Simulation summary

DFT (PBEsol) gives Co2VSi2 (I4/mmm) an average volume per atom of 12.0 Å³ per atom. OFR2 predicts that tetragonal RhGa$_4$Al (No. 140) has an average volume per atom of 16.1 Å³ per atom. DFT (PBEsol) predicts that CuHg2BSe3S (P1) has an average volume per atom of 21.2 Å³ per atom. MACE-MPA-0 (machine-learned potential) gives Li2TlCl3 (P-4m2) an average volume per atom of 24.2 Å³ per atom. SOGGA11 predicts that orthorhombic WO$_2$ (tungsten dioxide) (No. 70) has an average volume per atom of 10.9 Å³ per atom. Experimentally, WO2 (P21/c) has a volume of 11.09 Å³/atom (diffraction). r2SCAN+D3(BJ) predicts that trigonal IrSF (No. 156) has an average volume per atom of 15.3 Å³ per atom. DFT (r2SCAN) gives monoclinic In$_3$Bi$_3$SeS$_7$ (No. 8) an average volume per atom of 27.3 Å³ per atom. DFT (PBEsol) predicts that monoclinic HfZr$_3$CN$_2$ (No. 5) has an average volume per atom of 13.7 Å³ per atom. DFT (r2SCAN) predicts that tetragonal ordered CdS$_{0.5}$Se$_{0.5}$ (No. 122) has an average volume per atom of 27.1 Å³ per atom. hybrid DFT (HSE06) gives cubic Mg$_4$SeO$_3$ (No. 221) an average volume per atom of 12.5 Å³ per atom. DFT (r2SCAN) predicts that orthorhombic BeHg$_3$Te$_4$ (No. 38) has an average volume per atom of 32.0 Å³ per atom. PET-MAD-S 1.6 (machine-learned potential) gives monoclinic Na$_5$AuCl$_4$ (No. 12) an average volume per atom of 22.8 Å³ per atom. DFT (r2SCAN) predicts that NbWMo2C2 (P21) has an average volume per atom of 12.8 Å³ per atom. SevenNet-0 (machine-learned potential) predicts that monoclinic Cs$_2$GeSeTe (No. 11) has an average volume per atom of 46.0 Å³ per atom. DFT (PBEsol) predicts that monoclinic RuPd$_3$Si$_3$Ge (No. 6) has an average volume per atom of 14.4 Å³ per atom. DFT (PBEsol) gives tetragonal ordered Ba$_{0.5}$Sr$_{0.5}$TaIr (No. 99) an average volume per atom of 25.8 Å³ per atom. DFT (r2SCAN) predicts that Pb3CdSSe3 (Cm) has an average volume per atom of 27.1 Å³ per atom. DFT (r2SCAN) gives monoclinic SrCaAg (No. 12) an average volume per atom of 35.5 Å³ per atom. PET-OMat-S+D3(BJ) (machine-learned potential) gives rhombohedral ordered Si$_{0.5}$Ge$_{0.5}$SbSe$_3$ (No. 146) an average volume per atom of 25.7 Å³ per atom. hybrid DFT (HSE06) predicts that orthorhombic ordered Sr$_{0.5}$Ca$_{0.5}$Se$_{1.5}$S$_{0.5}$ (No. 39) has an average volume per atom of 25.2 Å³ per atom. DFT (r2SCAN) predicts that hexagonal La$_2$Rh$_3$Zn (No. 194) has an average volume per atom of 19.0 Å³ per atom. rev-vdW-DF2 predicts that Be6SeS5 (P31m) has an average volume per atom of 16.1 Å³ per atom. hybrid DFT (HSE06) gives CsGaH2 (P21/m) an average volume per atom of 23.0 Å³ per atom. DFT (r2SCAN) predicts that monoclinic La$_3$CuO$_6$ (No. 10) has an average volume per atom of 14.9 Å³ per atom.